Simulation summary

DFT (r2SCAN) predicts that the (11-20) surface of Sc2PAs (R-3m) (7.5 Å film) has a density of states within about 0.2 eV of the Fermi level of 0.108 states/eV per atom.

DFT (PBEsol) gives AlAg₂BO₄ (I-4, No. 82) a mean electron effective mass of 0.37 electron masses.

BEEF-vdW predicts that Hf₅CN₄ (C2/m, No. 12) (remark: doubtful: it includes the strain energy of another functional's geometry) has a formation energy of -1.58 eV per atom.

DFT (PBEsol) predicts that Se_As (site 6 of 6) in AlGaBAs₃ (Pm, No. 6) (1 in 24) has a substitution energy of 0.69 eV.

PET-OMAD-S (machine-learned potential) predicts that Mg2Pt3Si (R-3m) has a shear modulus (Hill average) of 70.09 GPa, a Young's modulus (Hill average) of 183.1 GPa, an elastic constant C11 of 275.0 GPa, an elastic constant C12 of 108.3 GPa, an elastic constant C13 of 87.41 GPa and an elastic constant C33 of 302.0 GPa.

HISS predicts that a sheet of WSTe (R3m, No. 160) (1 layer) (remark: doubtful) has a mean electron effective mass of 0.55 electron masses.

DFT (r2SCAN) gives Zn₂CoLa₆ (P-62m, No. 189) a lattice constant a of 8.787 Å and a lattice constant c of 3.815 Å.

DFT (PBEsol) predicts that neutral V_Si (site 2 of 4) in WSi₄C₅ (R3m, No. 160) (40-atom cell, from the pure elements) has a formation energy of 6.79 eV.

vdW-DF3-opt1 gives a (11-20) slab of Al₂AsSb (P3m1, No. 156) (6.3 Å film) a computed smallest direct gap of 0.751 eV.

DFT (LDA) predicts that PtPdAuGa (P4mm) has a density of states within about 0.4 eV of the Fermi level of 0.282 states/eV per atom.

DFT (PBEsol) gives Ge_Sn in SnZnBa₂ (P2₁/m, No. 11) (1 in 8) a computed gap between filled and empty levels of 0.000 eV.

DFT (r2SCAN) gives the (100) surface of Al5P3As2 (C2) (4.4 Å film) a surface energy of 1.36 J/m².

r²SCAN+rVV10 predicts that a (100) slab of orthorhombic perovskite yttrium indium oxide (8.7 Å film) has an ionization potential of 6.04 eV.

N12 gives NbTlBa₂O₆ (I4/m, No. 87) a computed widest gap near the Fermi level of 2.221 eV and a computed gap between filled and empty levels of 2.221 eV.

GAM predicts that W_Mo in ZnPd₆Mo (P4/mmm, No. 123) (1 in 4) has a substitution energy of 0.17 eV.

PET-MAD-S 1.6 (machine-learned potential) predicts that In₂Cu₂MgS₅ (Cm, No. 8) has a shear modulus (Hill average) of 22.90 GPa, a Young's modulus (Hill average) of 61.63 GPa, a Poisson's ratio (Hill average) of 0.346, a longitudinal speed of sound in a polycrystal of 4.822 km/s, a transverse speed of sound in a polycrystal of 2.342 km/s and an elastic Debye temperature of 281.6 K.

hybrid DFT (HSE06) gives MoY₆O₁₂ (R-3, No. 148) a computed widest gap near the Fermi level of 3.845 eV and a computed gap between filled and empty levels of 3.845 eV.

DFT (r2SCAN) gives Br_O (next to 2 Ga and 1 Ta) in wolframite-type gallium tantalate (1 in 16) a lattice constant a of 4.748 Å, a lattice constant b of 5.897 Å, a lattice constant c of 5.049 Å, a mean distance from the doped site to its 3 nearest neighbours of 2.472 Å and a change in volume per atom of 10.22 %.

PET-OMat-S (machine-learned potential) gives ZrTiCrN₃ (I4mm, No. 107) a volume of 10.4 Å³ per atom.

DFT (PBEsol) gives PbBi₇Ru₄ (Cm, No. 8) a formation energy of 0.14 eV per atom.

DFT (PBEsol) predicts that a (101) slab of Mo₄WSi₃ (I4/mcm, No. 140) (8.7 Å film) has a density of states within about 0.2 eV of the Fermi level of 0.824 states/eV per atom.

DFT (r2SCAN) predicts that Pd_Si in orthorhombic magnesium silicon nitride (Pna2₁, No. 33) (1 in 8) has a lattice constant a of 5.353 Å, a lattice constant b of 6.491 Å, a lattice constant c of 5.021 Å, a mean distance from the doped site to its 4 nearest neighbours of 2.018 Å and a change in volume per atom of 3.068 %.

As measured, OsYBa2O6 (Fm-3m) has an ordered moment of 1.65 μB (cubic ordered double perovskite, for Os, 3.5 K, magnetic neutron powder diffraction). hybrid DFT (HSE06) gives OsYBa₂O₆ (Fm-3m, No. 225) (remark: not the ground state; doubtful: differences from other cells or methods may come from unequal k-meshes, smearings or other settings) a largest spin moment on one atom of 1.671 μB.

DFT (PBEsol) predicts that PtSc₆Te₂ (P-62m, No. 189) has an elastic constant C33 of 120.0 GPa, an elastic constant C44 of 56.61 GPa, a Poisson's ratio (Hill average) of 0.332, a longitudinal speed of sound in a polycrystal of 4.492 km/s, a transverse speed of sound in a polycrystal of 2.252 km/s and an elastic Debye temperature of 270.6 K.